DFT results

Crystal; Space group; Functional; Volume [Å³ per atom]; lab value
Zn2RuCl8; P-1, #2; r2SCAN+rVV10; 22.7; -
NbCoRh; Ima2, #46; DFT (r2SCAN); 14.1; -
Ce3Si2S8Br; C2/c, #15; DFT (r2SCAN); 24.0; volume = 23.59 Å³/atom (diffraction)
KCuHfF7; Cmcm, #63; r2SCAN+U; 13.2; volume = 13.37 Å³/atom (diffraction)